DFT results

| crystal | space group | functional | remark | result | expt. |
|---|---|---|---|---|---|
| Br2 Cl2 Rb6 Se1 | No. 12 | r2SCAN+rVV10 | - | me* (5° from [100]) 0.51 m0; me* at 5° from the ab-plane normal 0.52 m0; conduction-band effective mass along b 0.56 m0 | - |
| potassium cadmium iridium chloride (KCdIrCl₆) | No. 149 | r2SCAN+rVV10 | - | G-modulus 9.2 GPa; Young's modulus (Y) 24.2 GPa; Poisson's coefficient ν 0.32; theoretical density 3.80 g/cm³; K 19.2 GPa; elastic anisotropy index Aᵁ 1.8 | - |
| C7H12Cl3NO4 | P-1 | r2SCAN+rVV10 | - | formation energy from the elements -0.5 eV per atom | - |
| BaSrNi2As4 | Amm2 | r2SCAN | - | plasma frequency 3.34 eV; r.m.s. Fermi speed 5.01 ×10⁵ m/s; product of resistivity and mean free path 23.9 ×10⁻¹⁶ Ω m²; lowest plasma frequency ωp 2.03 eV; plasma frequency along the direction where it is highest 4.09 eV; electrical resistivity times electron mean free path (ρ·λ) for transport along the best axis 17.0 ×10⁻¹⁶ Ω m² | - |
| Y₃Mg₃PtGa₂ intermetallic | No. 189 | r2SCAN | - | real part of the dielectric constant at a wavelength of 633 nm -3.5; Im(ε) at 633 nm 24 | - |
| C₁₄H₁₀F₆N₆ | No. 15 | r2SCAN+rVV10 | - | average Bader charge of C 0.64 e; average Bader charge of H 0.09 e; average Bader charge of N -0.96 e; average Bader charge of F -0.67 e | - |
| ScHf intermetallic | No. 59 | r2SCAN | - | interband part of Im ε(ω) at a photon energy of 0.5 eV 37; interband part of Im ε(ω) at a photon energy of 0.75 eV 32; interband part of Im ε(ω) at a photon energy of 1 eV 28; interband part of Im ε(ω) at a photon energy of 1.25 eV 25; interband part of Im ε(ω) at a photon energy of 1.5 eV 20; interband part of Im ε(ω) at a photon energy of 2 eV 20 | - |
| C₁₆H₁₃ClO₂ | No. 4 | r2SCAN+rVV10 | - | average Bader charge of C 0.11 e; average Bader charge of H 0.07 e; average Bader charge of O -1.18 e; average Bader charge of Cl -0.27 e | - |
| CmPt₂ | No. 227 | r2SCAN | - | G-modulus 75.3 GPa; Young's modulus (Y) 197 GPa; Poisson's coefficient ν 0.31; theoretical density 18.5 g/cm³; K 172 GPa; elastic anisotropy index Aᵁ 0.25 | - |
| Mg₃Pt₂Ag intermetallic | No. 123 | r2SCAN | - | formation energy from the elements -0.7 eV per atom | - |
| Zr6GaSb2 | P-62m | r2SCAN | - | G-modulus 62.6 GPa; Young's modulus (Y) 160 GPa; Poisson's coefficient ν 0.27; theoretical density 7.21 g/cm³; K 116 GPa; elastic anisotropy index Aᵁ 0.14 | - |
| barium scandium rhodium oxide (Ba₃ScRhO₆) | No. 167 | r2SCAN | - | B0 115 GPa | - |
| sodium cobalt chromium selenide (NaCoCrSe₃) | No. 11 | HSE06 | - | theoretical min. direct gap 1.47 eV | - |
| FeSi4As4 | P1 | r2SCAN | - | B0 100 GPa | - |
| rubidium zinc fluoride (Rb₄ZnF₆) | No. 167 | r2SCAN | - | m* of holes parallel to the (001) plane 43 m0 | - |
| Ti2Co3In | P4/mmm | r2SCAN | - | net magnetization 0.15 T; Fermi-level spin polarization -53 % | - |
| ScHfZn4 | Pmmm | r2SCAN | - | 3d orbital population per Sc atom (occupied states) 2.2; centre of gravity of the occupied Sc 3d states with respect to the Fermi energy -1.66 eV; 5d orbital population per Hf atom (occupied states) 3.7; centre of gravity of the occupied Hf 5d states with respect to the Fermi energy -1.95 eV; 3d orbital population per Zn atom (occupied states) 9.9; centre of gravity of the occupied Zn 3d states with respect to the Fermi energy -7.33 eV | - |
| Sc₆NiAl₂ intermetallic | No. 189 | r2SCAN | - | average Bader volume of Sc 14.3 Å3; average Bader volume of Ni 31.6 Å3; average Bader volume of Al 35.9 Å3 | - |
| strontium copper antimonide (SrCuSb) | No. 194 | r2SCAN+rVV10 | - | second-order elastic constant C11 135 GPa; second-order elastic constant C12 37.2 GPa; second-order elastic constant C13 26.4 GPa; second-order elastic constant C33 74.7 GPa; second-order elastic constant C44 34.8 GPa | - |
| Sc₄Rh₂Cu₃ intermetallic | No. 12 | r2SCAN | - | real part of the dielectric constant at a wavelength of 633 nm -3.8; Im(ε) at 633 nm 13 | - |
| F1 Nb1 O7 Ta2 | No. 65 | r2SCAN shifted to the HSE06 gap | - | refractive index na at 589 nm 2.13; real part of the refractive index for E ∥ b at 589 nm 2.15; refractive index n in the crystallographic c direction at λ = 589 nm 2.58 | - |
| CaCuIn4 | Cmcm | r2SCAN | - | interband part of Im ε(ω) at a photon energy of 0.5 eV 109; interband part of Im ε(ω) at a photon energy of 0.75 eV 69; interband part of Im ε(ω) at a photon energy of 1 eV 53; interband part of Im ε(ω) at a photon energy of 1.25 eV 47; interband part of Im ε(ω) at a photon energy of 1.5 eV 46; interband part of Im ε(ω) at a photon energy of 2 eV 24 | - |
| CaZnP2O7 | P21/c | r2SCAN | - | distance to the convex hull 0.0 meV/atom; cohesive energy per atom 5.35 eV per atom; theoretical density 3.52 g/cm³ | - |
| calcium yttrium copper germanide (Ca₂YCu₄Ge₄) | No. 71 | r2SCAN | - | 4d orbital population per Y atom (occupied states) 2.1; centre of gravity of the occupied Y 4d states with respect to the Fermi energy -2.37 eV; 3d orbital population per Cu atom (occupied states) 9.7; centre of gravity of the occupied Cu 3d states with respect to the Fermi energy -3.01 eV; 4s orbital population per Ge atom (occupied states) 1.5; centre of gravity of the occupied Ge 4s states with respect to the Fermi energy -8.55 eV | - |
| sodium thulium zirconium sulfide (Na₃Tm₃ZrS₈) | No. 166 | HSE06 | 4f levels left out | theoretical min. direct gap 2.75 eV | - |
| gallium telluride (Ga₂Te₅) | No. 9 | HSE06 | - | theoretical min. direct gap 1.34 eV; theoretical SOC-corrected band gap 1.15 eV | Ga2Te5 (I4/m): smallest direct gap = 1.36 eV (film, optical absorption corrected for scattering) |
| HfFeIrAl | F-43m | r2SCAN | - | conduction-band effective mass 0.65 m0 | - |
| Sc2Fe3Ir | P63/mmc | r2SCAN | - | magnitude of the Sc spin magnetic moment with spin-orbit coupling 0.52 Bohr magnetons; magnitude of the Fe spin magnetic moment with spin-orbit coupling 2.69 Bohr magnetons; magnitude of the Ir spin magnetic moment with spin-orbit coupling 0.45 Bohr magnetons; total spin moment M_spin with spin–orbit coupling (SOC) 6.40 μB per formula unit | - |
| YScZn4 | Immm | r2SCAN | - | DOS at EF 0.57 per eV per atom | - |
| YCoNiP2 | I-4m2 | r2SCAN | - | V/N 14 A^3/atom | - |
| F3 Se1 Sr3 | No. 148 | r2SCAN | - | r2SCAN gap without SOC 0.94 eV | - |
| sodium uranium tin telluride (Na₂USnTe₄) | No. 10 | r2SCAN+rVV10 | - | effective density of states in the valence band at 300 K 8.3e+18 per cm³; energy separation to the next valence band of the same spin 0.56 eV; depth of the opposite-spin valence-band top below the VBM 0.07 eV | - |